DFT results

* Sr2TiHfO6 (P4/mmm): DFT-r2SCAN formation energy -3.60 eV per atom
* KScHf₂O₆ (Amm2): DFT-r2SCAN volume 13.6 Å³ per atom
* Co₃Ni₂Si₁₀ (I4/mmm): MACE-MPA-0 (machine-learned potential) bulk modulus 191 GPa
* W₄N₃ (I4/mmm), at 8 GPa: DFT-PBEsol calculated band gap 0.00 eV
* Zr₄ZnGeC₂ (P6̄m2): SevenNet-0 (machine-learned potential) lowest optical phonon at the zone centre (negative if imaginary) 51.41 cm⁻¹
* WSe2, sheet: optB88-vdW calculated band gap 1.54 eV
* Fe₃Pd₂BiAs (Fd3̄m): DFT-PBE volume 16.3 Å³ per atom
* Re₃B (Cmcm): DFT-PBEsol volume 12.2 Å³ per atom [lab value: volume 12.21 Å³/atom (diffraction)]
* Mn₃GaN (Pm3̄m): MACE-MPA-0 (machine-learned potential) volume 11.0 Å³ per atom [lab value: volume 11.85 Å³/atom (diffraction)]
* BiSb₃SeTe₅ (R3m), +1.5% uniaxial strain along [001]: PET-MAD-S 1.6+D3(BJ) (machine-learned potential) volume 32.6 Å³ per atom
* Zn4S3Se (P3m1), +2% biaxial strain in the (0001) plane: DFT-PBEsol calculated smallest direct gap 1.281 eV
* FeCoB₂ (Pmn2₁), -1% biaxial strain in the (010) plane: revPBE calculated band gap 0.00 eV
* LiPO₂H₂ (C2/m): r²SCAN+rVV10 calculated band gap 5.55 eV
* zircon LuVO₄, +3% uniaxial strain along [001]: DFT-PBE hole mass (harmonic mean over directions) 4.367 m_e, energy relative to the unstrained cell 7.977 meV/atom, uniaxial stress, positive in tension 6.236 GPa
* CsCl-type CsBr, -2.4% biaxial strain in the (110) plane: HSE06@PBE calculated smallest direct gap 5.799 eV [lab value: unstrained CsBr (Pm-3m): band gap 7.3 eV]
* HgZn₂O₃ (R3), +3.6% biaxial strain in the (0001) plane, other dimensions held: vdW-DF-C09 energy relative to the unstrained cell 22.90 meV/atom, mean in-plane stress, positive in tension 7.263 GPa